Computed values

At the mBEEF level, CoMgSb (No. 216) shows a volume per atom of 18 Å^3/atom. At the HSE level, Zr2TiNb6 (Fmmm) (at 6 GPa) shows a volume per atom of 18 Å^3/atom. Experimentally, unstrained Ti (P63/mmc) has a volume of 17.64 Å³/atom (diffraction). At the DFT-LDA level, α-Ti (No. 194) (-2.4% uniaxial strain along [1-100]) shows a volume per atom of 16 Å^3/atom. At the PET-MAD-S 1.6 (machine-learned potential) level, Al2Ag2MgBa (No. 164) shows a volume per atom of 24 Å^3/atom. In the lab, TeO2 (P41212) shows a volume of 14.66 Å³/atom (diffraction). According to PBEsol+D3(BJ), TeO2 (Aea2) (remark: doubtful: it relaxed to a cell whose proportions differ from the given one's by over 8%) has a volume per atom of 13 Å^3/atom. According to MACE-MPA-0 (machine-learned potential), Mg4CsPAs2 (No. 123) has a volume per atom of 27 Å^3/atom. At the SevenNet-0 (machine-learned potential) level, ordered Rb0.5K0.5BrF (No. 63) shows a volume per atom of 27 Å^3/atom. At the HSE level, InTl4Br3I2 (No. 12) shows a volume per atom of 41 Å^3/atom. At the HSE level, Hf2Ti (No. 65) shows a volume per atom of 21 Å^3/atom. At the WC level, zircon-type TiSiO4 shows a volume per atom of 10 Å^3/atom. According to rVV10, Sc2SiGeSe6 (R3) (-1.5% biaxial strain in the (0001) plane) has a volume per atom of 25 Å^3/atom. According to GGA-PBEsol, Cu2Na (No. 227) has a volume per atom of 15 Å^3/atom. At the r²SCAN level, Pd2SrSiP (No. 107) shows a volume per atom of 18 Å^3/atom. As measured, AlOCl (Pmmn) has a volume of 16.71 Å³/atom (diffraction). According to r2SCAN+D3(BJ), AlOCl (Pmmn) has a volume per atom of 15 Å^3/atom. According to DFT-LDA, AuTa2Si (No. 123) has a volume per atom of 16 Å^3/atom. According to GGA-PBEsol, ZnAuLa2Si2 (No. 187) has a volume per atom of 22 Å^3/atom. According to rVV10, SnZnS2 (R3m) (at 1 GPa) has a volume per atom of 25 Å^3/atom. At the HISS level, ScIrGa2 (Cmcm) (at 6 GPa) shows a volume per atom of 16 Å^3/atom. According to GGA-PBEsol, VHf3O8 (No. 71) has a volume per atom of 12 Å^3/atom. Experiment gives unstrained Ba3In2O6 (I4/mmm) a volume of 17.33 Å³/atom (diffraction). According to MACE-MPA-0 (machine-learned potential), Ba3In2O6 (I4/mmm) (+2% uniaxial strain along [110]) has a volume per atom of 18 Å^3/atom. At the PET-OMAD-S (machine-learned potential) level, SnHgK2Te4 (No. 121) shows a volume per atom of 33 Å^3/atom. According to HSE, NbNi2Si2 (Fmmm) has a volume per atom of 13 Å^3/atom. According to PBEsol+D3(BJ), ordered Sn0.5Si0.5O2 (No. 82) has a volume per atom of 17 Å^3/atom. At the r²SCAN level, ZnZr2Si (No. 123) shows a volume per atom of 18 Å^3/atom. According to DFT-LDA, VRhBa2O6 (No. 225) has a volume per atom of 12 Å^3/atom. Experiment gives unstrained Cu3SbS4 (I-42m) a volume of 19.55 Å³/atom (diffraction). According to HSE, famatinite (Cu3SbS4) (-1% uniaxial strain along [100]) has a volume per atom of 20 Å^3/atom. At the WC level, Si2GeSn (R3m) (at 8 GPa) shows a volume per atom of 22 Å^3/atom. According to GGA-PBEsol, AlTlBi2 (I-42d) has a volume per atom of 36 Å^3/atom. At the DFT-LDA level, PbZnSr2S4 (No. 10) shows a volume per atom of 23 Å^3/atom. At the PET-MAD-S 1.6 (machine-learned potential) level, BeZn3Se2Te2 (Pmm2) (at 3 GPa) shows a volume per atom of 23 Å^3/atom. At the r²SCAN level, Y3RuZn2 (P4/mmm) shows a volume per atom of 22 Å^3/atom. According to PET-MAD-S 1.6 (machine-learned potential), Cd2MgS3 (No. 164) (+4.5% biaxial strain in the (0001) plane) has a volume per atom of 20 Å^3/atom.